| crystal | symmetry | case | method | remark | result | experiment |
|---|---|---|---|---|---|---|
| WP2 (tungsten diphosphide) | Cmc21 | - | DFT (PBE) | - | length of lattice vector a 3.188 Å; unit-cell parameter b 11.21 Å; lattice parameter c 5.003 Å; theoretical density 9.128 g/cc; average nearest-neighbor distance ⟨dNN⟩ 2.280 Å; closest atom–atom distance 2.172 Å | a = 3.164, c = 4.98 Å (orthorhombic Cmc2_1, powder X-ray diffraction, on the paper's own axes), density 9.17 g/cm³ (MoP2 type) |
| HfZrS4 | C2/m | two-dimensional crystal, 1L nanosheet | r2SCAN+D3(BJ) | - | E_vac − E_VBM 6.74 eV | - |
| CdS | R3m | Au substituting for Cd, under -0.75% of biaxial strain in the (111) plane, 1 in 16 | MACE-MPA-0 (machine-learned potential) | - | substitutional energy 1.78 eV | - |
| Na4AuCuP2 | C2/m | neutral antisite Au on the P sublattice, 32 atoms per supercell, pure elements as reference | DFT (PBE) | - | defect formation energy 1.72 eV | - |
| Ga4PAs2Sb(010) slab | Cm | 8.2-Å-thick slab | DFT (PBE) | - | theoretical energy gap 1.01 eV | - |
| BiSb3STe5 | Cm | two-dimensional crystal, 1L nanosheet | PBE+D3(BJ) | doubtful | E_vac − E_VBM 4.49 eV | - |
| ZrRuP | Pnma | (001) surface, 10.9 Å film | r2SCAN+rVV10 | - | work function Φ 3.50 eV | - |
| WCrSi4 | Cmmm | - | PET-OMat-S (machine-learned potential) | without LO-TO splitting | ω_max(Γ) 462 cm^-1 | - |
| CdHgSSe | R3m | neutral S-on-Se antisite, 28-atom cell, from the pure elements | r2SCAN meta-GGA | - | defect formation energy -0.06 eV | - |
| LaTiGe2 | Cmcm | - | DFT (PBE) | doubtful: it includes the strain energy of another functional's geometry | formation enthalpy -0.64 eV per atom | - |
| vanadium dioxide(R) | - | (100) face, 6.8-Å-thick slab | DFT (PBEsol) | - | work function Φ 5.67 eV | VO2 (P21/c): work function 4.81 eV |
| NiPt3GeSi3 | Pm | - | SevenNet-0 (machine-learned potential) | - | formation enthalpy -0.60 eV per atom | - |
| K2MnTe2 | Ibam | Sb substituting for Te, 12.5% Sb | DFT (PBE) | - | theoretical largest eigenvalue gap in the neighborhood of the Fermi level 0.392 eV; theoretical energy separation between the highest filled and lowest empty states 0.000 eV | - |
| Cd4ZnS3Se2 | Imm2 | (100) surface, 4.1 Å film | optB86b-vdW | - | E_vac − E_VBM 6.02 eV | - |
| RuIn3(001) slab | P42/mnm | 3.6-Å-thick slab | r2SCAN meta-GGA | - | work function Φ 4.19 eV | - |
| SnGe9 | Cm | Ga substituting for Ge (site 5 of 9), 1 in 27 | r2SCAN meta-GGA | doubtful | D(E) averaged from about 0.4 eV below to about 0.4 eV above EF 0.108 states/eV per atom | - |